DFT results

orthorhombic FeAl$_3$Si$_2$(110)/tetragonal K$_2$MgH$_4$(001)
functional: r2SCAN+rVV10
shortest nearest-neighbor distance across the interface: 1.73 Å
interface dipole: 2.83 eV

cubic CaS(100)/orthorhombic Ba$_3$P$_4$(110)
functional: r2SCAN+rVV10
work of interfacial separation: 0.394 J/m2
shortest nearest-neighbor distance across the interface: 2.77 Å
interface dipole: 0.107 eV

tetragonal BaTiO$_3$(210) on top of cubic Li$_3$Sb(111)
functional: r2SCAN+rVV10 with HSE06 band edges
valence band offset ΔE$_v$ (positive if lower in Li$_3$Sb): -3.38 eV
conduction band offset ΔE$_c$ (positive if lower in Li$_3$Sb): -1.12 eV

rhombohedral InSe(0001) on top of trigonal CaI$_2$(0001)
functional: r2SCAN+rVV10 with HSE06 band edges
valence band offset ΔE$_v$ (positive if lower in CaI$_2$): 1.31 eV
conduction band offset ΔE$_c$ (positive if lower in CaI$_2$): -1.85 eV

perovskite SrHfS3 [Pnma], partner: Ag(111), face: (0 1 0)
functional: r2SCAN+rVV10
W$_{ad}$ on Ag(111) (r²SCAN+rVV10): 1.05 J/m2
r2SCAN+rVV10 wetting ratio with Ag(111): 0.45

cubic Au(100)/tetragonal NdOCl(001)
functional: r2SCAN+rVV10 with HSE06 band edges
remark: this method failed a lab check: a barrier's change between two metals on one substrate; 4f levels left out
n-type barrier height: 2.43 eV
p-type barrier height: 3.51 eV

tetragonal CrO$_2$(100)/cubic SrSe(100)
functional: r2SCAN+rVV10
shortest nearest-neighbor distance across the interface: 2.39 Å
interface dipole: 1.69 eV

orthorhombic Bi$_2$GeO$_5$(100)/hexagonal MgTe(11$\bar{2}$0)
functional: r2SCAN+rVV10
work of interfacial separation: 1.18 J/m2
shortest nearest-neighbor distance across the interface: 2.01 Å
interface dipole: -1.71 eV

cubic GeTe(111) on top of orthorhombic BaCu$_2$Se$_2$(101)
functional: r2SCAN+rVV10 with HSE06 band edges
valence band offset ΔE$_v$ (positive if lower in BaCu$_2$Se$_2$): 0.683 eV
conduction band offset ΔE$_c$ (positive if lower in BaCu$_2$Se$_2$): -0.725 eV

Im-3m Li(110) on R3m NiS(02-21)
functional: r2SCAN+rVV10
work of interfacial separation: 2.52 J/m2
shortest nearest-neighbor distance across the interface: 2.35 Å
contact potential difference Φ(Li) − Φ(NiS): -2.01 eV

monolayer MoTe$_2$ on a Hf(0001) electrode
functional: r2SCAN+rVV10
W$_{ad}$ (unrelaxed): 1.54 J/m2
monolayer–substrate separation: 2.67 Å
WF of the contact: 4.55 eV
ΔE$_{vac}$ on adding the sheet: -0.279 eV

tetragonal PrPd2Si2 (116) [#139]
functional: DFT-r2SCAN
vacuum work function: 3.84 eV

orthorhombic AlGaN$_2$(110) [wurtzite (10-10)] on top of monoclinic Ba$_2$Bi$_2$O$_5$(100)
functional: r2SCAN+rVV10 with HSE06 band edges
valence band offset ΔE$_v$ (positive if lower in Ba$_2$Bi$_2$O$_5$): 0.147 eV
conduction band offset ΔE$_c$ (positive if lower in Ba$_2$Bi$_2$O$_5$): 1.81 eV

wurtzite AlN
functional: derived from HSE06 and from an estimate of the branch point (r2SCAN)
shifted branch-point energy relative to the conduction band minimum: -2.482 eV

PbI2 on phosphorene
functional: r2SCAN+rVV10 with HSE06 band edges
remark: this method failed a lab check: barrier for holes
valence band offset ΔE$_v$ (positive if lower in PbI$_2$): 1.41 eV

Ca2Au2Pb [P4/mbm]
functional: DFT-r2SCAN
average volume per atom: 24.9 Å3/atom
experiment: volume = 24.72 Å³/atom (293 K, diffraction)

trigonal La$_2$O$_3$(0001)/orthorhombic AgCu$_2$PS$_4$(110)
functional: r2SCAN+rVV10
work of interfacial separation: 0.426 J/m2
shortest nearest-neighbor distance across the interface: 1.94 Å
interface dipole: -0.677 eV

cubic AlSb(110) on top of cubic ScPdSb(110)
functional: r2SCAN+rVV10 with HSE06 band edges
valence band offset ΔE$_v$ (positive if lower in ScPdSb): -1.12 eV
conduction band offset ΔE$_c$ (positive if lower in ScPdSb): 0.0298 eV

monolayer MoSSe (Se side down) on a Tl(10$\bar{1}$0) electrode
functional: r2SCAN+rVV10
W$_{ad}$ (unrelaxed): 0.418 J/m2
monolayer–substrate separation: 3.07 Å
WF of the contact: 3.65 eV
ΔE$_{vac}$ on adding the sheet: 1.21 eV

cubic YbIn(110)/cubic CoSi$_2$(110), coincidence cell 2
functional: r2SCAN+rVV10
work of interfacial separation: 2.53 J/m2
shortest nearest-neighbor distance across the interface: 2.66 Å
contact potential difference Φ(YbIn) − Φ(CoSi$_2$): -1.34 eV

monolayer phosphorene on a ZrC(100) electrode
functional: r2SCAN+rVV10
W$_{ad}$ (unrelaxed): 0.727 J/m2
monolayer–substrate separation: 2.97 Å
WF of the contact: 4.09 eV
ΔE$_{vac}$ on adding the sheet: 0.432 eV

orthorhombic Mg$_2$SiO$_4$(100) on top of trigonal Ho$_2$O$_2$Se(01$\bar{1}$1)
functional: r2SCAN+rVV10 with HSE06 band edges
remark: 4f levels left out
valence band offset ΔE$_v$ (positive if lower in Ho$_2$O$_2$Se): -1.86 eV
conduction band offset ΔE$_c$ (positive if lower in Ho$_2$O$_2$Se): 1.96 eV

β-AlIn0.25Ga0.75O3/β-In0.25Ga1.75O3 on β-AlIn0.25Ga0.75O3(001)
functional: a dielectric-dependent hybrid+SOC
conduction band offset ΔE$_c$ (positive if lower in β-AlIn$_{0.25}$Ga$_{0.75}$O$_3$): -0.714 eV
theoretical E$_g$(β-AlIn$_{0.25}$Ga$_{0.75}$O$_3$): 5.75 eV
theoretical E$_g$(β-In$_{0.25}$Ga$_{1.75}$O$_3$): 4.90 eV

P63/mmc MoSe2(0001) on P4/nmm LaCuOSe(100)
functional: r2SCAN+rVV10
work of interfacial separation: 0.448 J/m2
shortest nearest-neighbor distance across the interface: 3.24 Å
interface dipole: 0.444 eV

cubic YNiSb(100)/cubic Ge(100)
functional: r2SCAN+rVV10
work of interfacial separation: 1.78 J/m2
shortest nearest-neighbor distance across the interface: 2.23 Å
interface dipole: -0.770 eV

tetragonal MnPt(110)/orthorhombic Ba$_2$ZnSb$_2$(011)
functional: r2SCAN+rVV10
remark: this method failed a lab check: work of separation
work of interfacial separation: 1.84 J/m2

hexagonal WC(10$\bar{1}$0)/orthorhombic PbZrO$_3$(001)
functional: r2SCAN+rVV10
shortest nearest-neighbor distance across the interface: 2.22 Å
interface dipole: 1.55 eV

LaScO3/PbZr0.75Sn0.25O3 on PrScO3(001)
functional: a dielectric-dependent hybrid+SOC
valence band offset ΔE$_v$ (positive if lower in PbZr$_{0.75}$Sn$_{0.25}$O$_3$): -0.550 eV
theoretical E$_g$(LaScO$_3$): 6.18 eV
theoretical E$_g$(PbZr$_{0.75}$Sn$_{0.25}$O$_3$): 3.03 eV

Fm-3m LaSe(100) on C2/m NbAs2(001), fit 2
functional: r2SCAN+rVV10
work of interfacial separation: 2.06 J/m2
shortest nearest-neighbor distance across the interface: 2.88 Å
contact potential difference Φ(LaSe) − Φ(NbAs$_2$): -2.78 eV

2D heterostructure MoS$_2$/SiH
functional: r2SCAN+rVV10
interlayer binding energy: 9.92 meV/Å²
interlayer distance d: 2.69 Å
interface dipole: 0.0348 eV

cubic CaSe(100)/rhombohedral KHoS$_2$(10$\bar{1}$4)
functional: r2SCAN+rVV10
work of interfacial separation: 1.05 J/m2
shortest nearest-neighbor distance across the interface: 2.82 Å
interface dipole: 0.276 eV

CoNi$_2$ [Cmcm]
functional: DFT-r2SCAN
magnetic moment: 1.12 Bohr magnetons per atom